Simulation summary

According to PBE+D3(BJ), Zn2PBr (R3m, No. 160) has a formation energy per atom of -0.41 eV per atom.
At the DFT (PBE) level, a 2D slab of PbZrPBr (in-plane strain: +0.8%, biaxial) shows a D(E) averaged from about 0.2 eV below to about 0.2 eV above E_F of 0.400 states/eV per atom, an E(ε) − E(0) of 1.008 meV/atom and an average in-plane stress (tensile positive) of 0.690 N/m.
According to DFT (PBEsol), HfZnNa2O4 (C2/m, No. 12) (sheared by +2.4% between the [010] and [100] axes) (remark: without LO-TO splitting) has a highest optical phonon frequency at Γ of 604 1/cm.
According to DFT (PBEsol), TaSi4C5 (R3m, No. 160) has a D(E) averaged from about 0.2 eV below to about 0.2 eV above E_F of 0.273 states/eV per atom.
At the DFT (PBE) level, Ga7P6As (Imm2) shows a maximum distance from Ga to its first-shell neighbors of 2.470 angstrom.
According to r²SCAN+D3(BJ), GaScTe3 (P3m1, No. 156) (constrained to the ScInTe3 lattice) (remark: doubtful: the gap is so narrow that the bands may be inverted) has a hole effective mass (harmonic mean over directions) of 0.733 m_e.
At the rSCAN level, OsTiP (P-62m, No. 189) (remark: doubtful: the average over energy may be far from the value at the Fermi level itself, and can even change the other way) shows a D(E) averaged from about 0.2 eV below to about 0.2 eV above E_F of 0.656 states/eV per atom.
At the r²SCAN+rVV10 level, a 2D slab of SnMo3Te8 (in-plane strain: +2.4%, biaxial) shows a D(E) averaged from about 0.2 eV below to about 0.2 eV above E_F of 0.451 states/eV per atom.
At the PET-OMat-S (machine-learned potential) level, AlGaBiInSb4 (Aem2, No. 39) (-3% equibiaxial strain in (100)) shows an average volume per atom of 34.7 Å^3/atom.
At the MACE-MPA-0 (machine-learned potential) level, PtSi4 (P4/nbm, No. 125) (under uniaxial strain of -3% in the [100] direction) shows an average volume per atom of 15.2 Å^3/atom.
According to DFT (PBEsol), a 2D slab of BiSbTe3 (in-plane strain: -1%, biaxial) has a lowest optical phonon frequency at Γ (imaginary shown as negative) of 43.80 1/cm.
At the PET-OMAD-S (machine-learned potential) level, Ga5InAs6 (P3m1, No. 156) shows a lowest optical phonon frequency at Γ (imaginary shown as negative) of 32.03 1/cm.
At the DFT (PBE) level, NbTaLiNaO6 (R3, No. 146) (under uniaxial strain of -0.5% in the [1-100] direction) shows a calculated energy band gap of 3.22 eV.
According to revPBE, rocksalt lead telluride (under uniaxial strain of -1% in the [001] direction) has an average volume per atom of 35.9 Å^3/atom. In experiments on unstrained PbTe (Fm-3m), the volume is 33.36 Å³/atom (120 K, diffraction).
According to PET-MAD-S 1.6 (machine-learned potential), BaSrF4 (P4/mmm, No. 123) has a second-order elastic constant C44 of 32.20 GPa, a Hill-averaged Poisson ratio of 0.289, a longitudinal acoustic velocity (polycrystalline average) of 4.840 km s⁻¹, a polycrystalline shear wave velocity of 2.636 km s⁻¹ and a θ_D from the mean sound velocity of 334.3 K.
At the AM05 level, AlCo2Ta (P4/mmm, No. 123) shows an average volume per atom of 12.5 Å^3/atom.
At the DFT (PBE) level, ZrSi4GeN8 (I-4, No. 82) (-0.8% equibiaxial strain in (001)) shows a conduction-band effective mass of 0.47 m_e.
According to DFT (PBE), a 2D slab of Pd5CoI2 has a D(E) averaged from about 0.2 eV below to about 0.2 eV above E_F of 1.098 states/eV per atom, an electron spin polarization in an energy window around E_F of -57.94 % and a highest spin magnetic moment among all atomic sites of 2.279 μ_B.
According to LAK, Au3Pd (Pmmn) has a D(E) averaged from about 0.2 eV below to about 0.2 eV above E_F of 0.267 states/eV per atom.
At the DFT (PBE) level, Pb3Mg (P-6m2, No. 187) shows a second-order elastic constant C13 of 29.79 GPa, a second-order elastic constant C33 of 49.34 GPa, a second-order elastic constant C44 of 5.01 GPa, a Hill-averaged Poisson ratio of 0.401, a longitudinal acoustic velocity (polycrystalline average) of 2.315 km s⁻¹ and a polycrystalline shear wave velocity of 0.940 km s⁻¹.
At the DFT (r2SCAN) level, PbTi2ZrO6 (P4/mmm) (remark: doubtful: it includes the strain energy of another functional's geometry) shows a formation energy per atom of -2.61 eV per atom.
At the PBE+U level, InCu2ScO4 (P2/m, No. 10) (under uniaxial strain of -4.5% in the [100] direction) shows a calculated energy band gap of 1.49 eV.
According to hybrid DFT (HSE06), TiSiC2 (P3m1, No. 156) (under uniaxial strain of +1% in the [0001] direction) has a calculated energy band gap of 1.67 eV.
According to PET-OMat-S (machine-learned potential), ZnHF (F-43m, No. 216) has an average volume per atom of 10.3 Å^3/atom.